DFT results

monoclinic WSeS (No. 12), isolated sheet, number of layers: 3 by HSE06@PBE => calculated minimum direct band gap 2.015 eV [expt.: WSeS (alloy, P63/mmc): optical gap 1.77 eV (1 layer, micro-photoluminescence peak)]
Pd6GeSi2 (P3), neutral N interstitial, 27-atom cell by DFT-PBE => density of states within about 0.4 eV of the Fermi energy 0.269 states/eV per atom